Calculations on CuNiNbO4 (space group P4122) with r²SCAN yield a largest spin moment on one atom of 1.670 μB.

With PBE+U, we obtain for CuNiGe$_2$O$_6$ (space group No. 15) a largest spin moment on one atom of 1.810 μB.

With HSE06, we obtain for HfVSe$_4$ (space group No. 65) (+3% uniaxial strain along [100]) (remark: doubtful: the run may have ended in a false, metastable or unconverged electronic or spin state) a largest spin moment on one atom of 1.760 μB.

Calculations on a nanosheet of vanadium diselenide (on the lattice of NbSe2) with PBEsol yield a largest spin moment on one atom of 0.961 μB.

When NiI2 (R-3m) is measured, the ordered moment is 1.6 μB (for Ni, 4.2 K, neutron diffraction). Calculations on CdCl2-type nickel iodide (space group No. 166) with rev-vdW-DF2 (remark: not the ground state) yield a largest spin moment on one atom of 1.201 μB.

Calculations on Pb$_5$TiV$_4$O$_{15}$ (space group No. 35) with PBE+U yield a largest spin moment on one atom of 1.040 μB.

Calculations on ZnCrAlO$_4$ (space group No. 74) with r²SCAN yield a largest spin moment on one atom of 2.870 μB.

With PBE, we obtain for La$_2$Rh$_3$Ni$_2$B$_4$ (space group No. 69) a largest spin moment on one atom of 0.000 μB.

With PBE, we obtain for RuNbO$_4$ (space group No. 65) (at 15 GPa) (remark: doubtful) a largest spin moment on one atom of 0.026 μB.

With HSE06, we obtain for ScBi$_2$FeO$_6$ (space group No. 146) a largest spin moment on one atom of 4.202 μB.

With PBE, we obtain for Fe$_2$Al$_5$Si$_5$ (space group No. 63) a largest spin moment on one atom of 0.000 μB.

Calculations on LaNdO$_3$ (space group No. 156) with LDA yield a largest spin moment on one atom of 2.962 μB.

With LDA+U, we obtain for LiCr$_2$InF$_8$ (space group No. 97) (+2.4% biaxial strain in the (001) plane) a largest spin moment on one atom of 3.779 μB.

Calculations on CuZn$_5$O$_6$ (space group No. 156) (+1.5% shear strain between [11-20] and [0001]) with PBEsol yield a largest spin moment on one atom of 0.232 μB, an energy relative to the unstrained cell of 0.251 meV/atom and a shear stress of 0.455 GPa.

Calculations on MgCoGeO4 (space group Imma) (+1% biaxial strain in the (010) plane, other dimensions held) with PBEsol yield a largest spin moment on one atom of 2.322 μB, an energy relative to the unstrained cell of 2.470 meV/atom and a mean in-plane stress, positive in tension of 3.816 GPa.

Calculations on Mn$_2$Fe$_2$Ta$_2$O$_9$ (space group No. 165) with PBE+U yield a largest spin moment on one atom of 4.590 μB.

With PBE+U, we obtain for CrVO2F4 (space group P31) a largest spin moment on one atom of 2.180 μB.

Calculations on TaVO$_4$ (space group No. 65) with rSCAN (remark: not the ground state) yield a largest spin moment on one atom of 1.752 μB.

Calculations on Cu$_4$GaVO$_8$ (space group No. 119) with r²SCAN yield a largest spin moment on one atom of 0.645 μB.

Calculations on Li$_3$Co$_4$SnO$_8$ (space group No. 12) with r²SCAN yield a largest spin moment on one atom of 2.860 μB.

With r²SCAN, we obtain for Na4CoAl2O6 (space group Pnnm) a largest spin moment on one atom of 2.700 μB.

Calculations on SrEuAl$_8$ (space group No. 65) (-4.5% biaxial strain in the (001) plane, other dimensions held) with PBE yield a largest spin moment on one atom of 6.517 μB, an energy relative to the unstrained cell of 44.95 meV/atom and a mean in-plane stress, positive in tension of -8.091 GPa.

With PBE, we obtain for Cd$_2$MnZnTe$_4$ (space group No. 8) (+3% uniaxial strain along [100], other dimensions held) a largest spin moment on one atom of 4.805 μB, an energy relative to the unstrained cell of 5.901 meV/atom and a uniaxial stress, positive in tension of 1.799 GPa.

Calculations on PbFeF$_4$ (space group No. 140) with PBE+U yield a largest spin moment on one atom of 3.780 μB.

Calculations on WVN$_2$ (space group No. 123) with HSEsol (remark: doubtful) yield a largest spin moment on one atom of 1.716 μB.

Calculations on Rb2MnF6 (space group Fm-3m) (-0.8% biaxial strain in the (111) plane) with PBEsol yield a largest spin moment on one atom of 2.691 μB, an energy relative to the unstrained cell of 0.533 meV/atom and a mean in-plane stress, positive in tension of -0.286 GPa.

Calculations on a nanosheet of CdMnCl$_4$ with PBE+U yield a largest spin moment on one atom of 4.642 μB.

Calculations on Cs$_2$MnP$_2$O$_7$ (space group No. 9) with r²SCAN yield a largest spin moment on one atom of 4.550 μB.

With revTPSS, we obtain for manganese chromite (space group No. 227) (on the lattice of CuCr2O4) a largest spin moment on one atom of 4.216 μB.

Calculations on TiCr2Ge6 (space group C222) (-1.5% biaxial strain in the (001) plane) with BLYP yield a largest spin moment on one atom of 1.419 μB, an energy relative to the unstrained cell of 3.029 meV/atom and a mean in-plane stress, positive in tension of -2.155 GPa.

Calculations on CdCoF4 (space group Cmmm) with PBE+U yield a largest spin moment on one atom of 2.717 μB.

With PBE+U, we obtain for Cs$_2$VFeF$_8$ (space group No. 13) a largest spin moment on one atom of 4.430 μB.